DFT results

SCAN gives ZrCo$_2$Si$_2$ [I4/mmm] a density of states within about 0.2 eV of the Fermi energy of 0.423 states/eV per atom. DFT-PBEsol predicts that cubic potassium silicofluoride (pressure: 3 GPa) (remark: without LO-TO splitting) has a highest-frequency Γ mode without LO–TO splitting of 735 cm-1. Measurements on K2SiF6 (cubic, Fm-3m) at ambient pressure find a highest zone-centre phonon of 722 cm⁻¹ (powder, infrared and INS). AM05 gives CuLi [P4/mmm] (remark: doubtful: it includes the strain energy of another functional's geometry) a mixing enthalpy (reference states: Li and Cu, both in space group Fm$\bar{3}$m) of 64.41 meV/atom. DFT-PBEsol gives D022 titanium trialuminide (ε_[001] = -0.8%, uniaxial) an electron-phonon resistivity at 300 K of 10.1 μΩ·cm. Experimentally, TiAl3 (I4/mmm) has a resistivity of 20 μΩ cm (film, approximate value). GFN1-xTB (tight binding) predicts that cubic boron monoarsenide [F$\bar{4}$3m] (pressure: 6 GPa) has a theoretical energy band gap of 1.17 eV. In experiments on BAs (cubic, F-43m) at ambient pressure, the band gap is 1.81 eV. DFT-r2SCAN gives V [Im-3m] (+1.5% biaxial strain in the (110) plane, other dimensions held) a density of states within about 0.2 eV of the Fermi energy of 1.714 states/eV per atom, a Fermi velocity averaged over the Fermi surface of 3.998 10⁵ m/s, an isotropically averaged Drude plasma energy of 7.946 eV, a ρ$_{0λ}$ averaged over transport directions of 3.637 10⁻¹⁶ Ω m², an elastic strain energy of 7.549 meV/atom and an average in-plane stress (σ$_{xx}$ + σ$_{yy}$)/2 (tensile > 0) of 5.592 GPa. Experimentally, unstrained V (Im-3m) has a plasma energy of 5.16 eV (Drude fit by eye to infrared optical constants). DFT-PBEsol gives CsCl-type LaCd [Pm-3m] a bulk modulus B of 51 GPa. DFT-PBEsol gives Al$_2$CuTi [P$\bar{6}$m2] a ρ$_{0λ}$ averaged over transport directions of 15.37 10⁻¹⁶ Ω m², a basal-plane resistivity scaling figure of merit (ρ$_{0λ}$) of 11.17 10⁻¹⁶ Ω m², a ρ × λ parallel to the c axis of 61.90 10⁻¹⁶ Ω m², a VRH Poisson's ratio of 0.242, a polycrystalline longitudinal sound velocity of 6.803 km s⁻¹ and a S-wave velocity of the polycrystalline material of 3.971 km s⁻¹.